Mg3Se2Te in P3m1, +1.5% biaxial strain in the (0001) plane by PBEsol => volume 28.8 Å³ per atom
BAlNSb in Pmm2, no. 25, under an applied pressure of 6 GPa by PBEsol => volume 13.6 Å³ per atom
ordered SnS0.25Se0.75 in Pm, no. 6 by vdW-DF2 => volume 33.3 Å³ per atom
ordered Ga0.5Al0.5Sb in Cm, no. 8, (001) biaxial strain, ε = -1% by PBE => volume 23.6 Å³ per atom
LaNbN2Br2 in Pmm2 by PBE+D3(BJ) => volume 22.6 Å³ per atom
BAlN2 in C2, no. 5 by PET-OMat-S (machine-learned potential) => volume 9.1 Å³ per atom
greenockite (CdS), under an applied pressure of 4 GPa by rev-vdW-DF2 => volume 24.6 Å³ per atom; vs measured: CdS (P63mc) at ambient pressure: volume 25.12 Å³/atom (diffraction)
MoWTaN3 in Amm2, no. 38 by r2SCAN => volume 10.4 Å³ per atom
L12 Pt3Ti by AM05 => volume 14.7 Å³ per atom; vs measured: volume 14.80 Å³/atom (diffraction)
IrCu2Al3 in P4/mmm by PET-OMat-S (machine-learned potential) => volume 13.4 Å³ per atom
FeAl3Co4 in P4/mmm, no. 123, (100) biaxial strain, ε = +2% by EAM (force field) => volume 12.8 Å³ per atom
NiPtFe2 in Cmmm, no. 65 by EAM (force field) => volume 11.8 Å³ per atom
GeSi2C2Sn in Cm, no. 8, +1.5% uniaxial strain parallel to [010] by PET-OMAD-S (machine-learned potential) => volume 15.1 Å³ per atom
CuCoRu2 in Pmmm, no. 47, (001) biaxial strain, ε = +1.5% by MACE-MPA-0 (machine-learned potential) => volume 12.8 Å³ per atom
Sn2ZrBa3O9 in P4/mmm, no. 123 by PBE => volume 14.8 Å³ per atom
Ti2VSnSe8 in P-3m1, -1.2% biaxial strain in the (0001) plane by PBE+D3(BJ) => volume 21.2 Å³ per atom
ZnMg2O3 in P-6m2, no. 187, (0001) biaxial strain, ε = -1% by r2SCAN => volume 11.0 Å³ per atom
Pb2SnZnO4 in I4mm, no. 107 by rev-vdW-DF2 => volume 18.8 Å³ per atom
HgMgF3 in Pm-3m, no. 221 by PET-MAD-S 1.6 (machine-learned potential) => volume 12.7 Å³ per atom
ordered Ta0.5Nb0.5P in P-6m2, no. 187 by PBE => volume 16.2 Å³ per atom
stishovite (SiO2) in P42/mnm, no. 136 by non-SCC DFTB (tight binding) => volume 7.5 Å³ per atom; vs measured: volume 7.75 Å³/atom (diffraction)
BSb in F-43m, no. 216 by r2SCAN+D3(BJ) => volume 17.7 Å³ per atom
SrLi4Se2Br2 in P4/mmm, no. 123 by PET-MAD-S 1.6 (machine-learned potential) => volume 25.7 Å³ per atom
Cd2MgSSe2 in Imm2, no. 44 by PET-OMat-S (machine-learned potential) => volume 27.5 Å³ per atom